Calculated properties

B1 NaF / DFT (PBE) / calculated smallest direct gap: 6.059 eV [observed: band gap = 11.5 eV]
orthorhombic Li2FeO3 (Cmc21), (100) biaxial strain, ε = +1% / DFT (r2SCAN) / calculated smallest direct gap: 0.873 eV